Computed values

rSCAN predicts that cubic iridium silicide (IrSi2) [Fm-3m] has an average volume per atom of 15.3 Å^3/atom. Experiment gives CaF2 (Fm-3m) an exciton binding energy of 1 eV (single crystal, from exciton peak to conduction band bottom, spectra accuracy about 0.6 eV, X-ray emission/quantum yield spectra) and a refractive index of 1.4 (average value). G0W0+BSE predicts that orthorhombic calcium fluoride has an E_b^exc of the direct-exciton ground state of 1.739 eV, a spectral position of the lowest-energy bright exciton of 10.21 eV and a refractive index at λ = 589 nm from the Bethe–Salpeter equation of 1.494. HSE06+D3 predicts that monoclinic ordered NbReS3.5Te0.5 [Pm] (uniaxially strained by +0.5% along [010]) has a calculated band gap of 1.08 eV. EAM (force field) predicts that tetragonal CoPd4Ni2Cu intermetallic [P4mm] (-1% isotropic strain within the (001) plane) has an average volume per atom of 13.2 Å^3/atom. MEAM (force field) gives cubic rhodium metal [Fm-3m] (+2.4% strain along [111], no Poisson relaxation) a strain-induced change in total energy of 12.30 meV/atom and a σ (uniaxial, tension positive) of 11.63 GPa. PBEsol gives orthorhombic Hf2NbGeO8 [Cmmm] a B_0 of 193 GPa. PBEsol predicts that rhombohedral sodium beryllium zinc phosphide (NaBe2Zn2P3) [R3m] (ordering with R3m symmetry, 67% of pairs unlike) has a strong-absorption edge at α = 10 × 10⁴ cm⁻¹ of 1.895 eV, a power reflection coefficient at 589 nm of 36.18 %, an index of refraction n for 589 nm light of 3.881, an optical extinction coefficient at a wavelength of 589 nm of 0.707, an index of refraction n for 193 nm light of 1.094 and an optical extinction coefficient at a wavelength of 193 nm of 2.636. PBEsol gives monoclinic NbWCu2Al4 intermetallic [C2] an average volume per atom of 14.4 Å^3/atom. PET-OMat-S (machine-learned potential) predicts that tetragonal niobium tungsten silicide (Nb5WSi4) [P4/mmm] has an elastic stiffness coefficient c44 of 3.48 GPa and a Poisson's ratio ν_H in the Hill approximation of 0.435. PET-OMat-S (machine-learned potential) predicts that PrCuAl3 [I4mm] has an E_form of -0.48 eV per atom. r2SCAN predicts that tetragonal Mg4Ta2Pd3Pt3 intermetallic [P4/mmm] has an a-axis length of 4.149 Å, a unit cell dimension c of 10.97 Å, a density of 11.99 g cm⁻³ and a mean NN distance of 2.742 Å. rev-vdW-DF2 gives monoclinic ordered Hf0.5Ti0.5S1.5Se0.5 [Pm] an E_form of -1.49 eV per atom. rVV10 predicts that triclinic C3H5NSe2 [P-1] has an average volume per atom of 12.8 Å^3/atom. HSE06 gives tetragonal cesium sodium lanthanum fluoride (Cs2NaLaF6) [I4/m] a calculated minimum direct energy gap of 9.055 eV. PET-OMat-S (machine-learned potential) gives a 2D sheet of SnMgSSe (biaxial in-plane strain ε = +1.5%) a strain-induced change in total energy of 4.586 meV/atom and an average in-plane stress σ_2D (+ tensile, − compressive) of 1.331 N/m. PET-MAD-S 1.6 (machine-learned potential) predicts that trigonal Mg4Hg2STe5 [P3m1] has an E_form of -0.69 eV per atom. optPBE-vdW gives InGa2AlSb4 [C2] an average volume per atom of 32.0 Å^3/atom. HSE06 predicts that tetragonal calcium cobalt germanide (CaCo2Ge2) [I4/mmm] (in the unit cell of CaCo2Sn2) (remark: doubtful: the cell isn't fully relaxed) has a DOS within ~0.2 eV of E_F of 0.322 states/eV per atom, a degree of spin polarisation around E_F of -2.27 % and a max. atomic spin moment m_s of 2.099 μ_B. r2SCAN gives orthorhombic Mn3CP [Cmcm] a density of 6.419 g cm⁻³, a mean NN distance of 2.048 Å, an a-axis length of 3.018 Å, a unit-cell edge length b of 9.831 Å, a unit cell dimension c of 7.247 Å and an average Mn-site bond length (2 nearest neighbors) of 2.006 Å. LDA gives rhombohedral barium sodium antimonide (BaNa6Sb) [R-3m] a DOS within ~0.2 eV of E_F of 0.576 states/eV per atom. HSE06 predicts that monoclinic pentavanadium octasulfide [C2/m] (+0.5% isotropic strain within the (100) plane) has a calculated band gap of 0.83 eV. r2SCAN predicts that tetragonal VBPO [P4/nmm] has a net spin moment of 0.64 Bohr magnetons per atom. r2SCAN gives Zr2Ag2Mg3Sn [Fmmm] (on the lattice of Zr2Ag2In3Sn) a calculated band gap of 0.00 eV. PBEsol gives CaAgBi2 [P4/nmm] (remark: without LO-TO splitting) a highest optical phonon frequency at Γ of 166 cm-1. r2SCAN predicts that trigonal ordered AgIn0.5Ga0.5S2 [P-3m1] has a B_0 of 67 GPa. In the lab, unstrained CuAlTe2 (I-42d) shows a band gap of 2.18 eV (single crystal, 80 K, absorption edge from transmission and reflection). HSE06 predicts that chalcopyrite copper aluminum telluride (uniaxially strained by +1.6% along [100]) has a calculated minimum direct energy gap of 2.169 eV, a strain-induced change in total energy of 0.933 meV/atom and a σ (uniaxial, tension positive) of 0.619 GPa. r2SCAN predicts that Fe4NiGa2 [R-3m] (+1.5% biaxial strain in the (0001) plane, other dimensions held) has a net spin moment of 1.46 Bohr magnetons per atom. PET-OMAD-S (machine-learned potential) gives orthorhombic Cu2CdSiSe2Te2 [Fmm2] an E_form of -0.23 eV per atom. PBEsol gives monoclinic strontium mercury phosphide (Sr3Hg2P4) [C2/m] a softest optical mode frequency at q = 0 (negative if unstable) of 53.95 cm-1. LDA gives trigonal Sn2VSSe5 [P3m1] a calculated band gap of 0.00 eV. r2SCAN gives hexagonal LiYbCd intermetallic [P-6m2] (uniaxially strained by -4.5% along [11-20]) a DOS within ~0.2 eV of E_F of 0.667 states/eV per atom and a σ (uniaxial, tension positive) of -1.430 GPa. r2SCAN gives Co2Pt [Cm] a power reflection coefficient at 589 nm of 69.51 %, an index of refraction n for 589 nm light of 3.196, an optical extinction coefficient at a wavelength of 589 nm of 4.932, an index of refraction n for 193 nm light of 1.084 and an optical extinction coefficient at a wavelength of 193 nm of 1.750.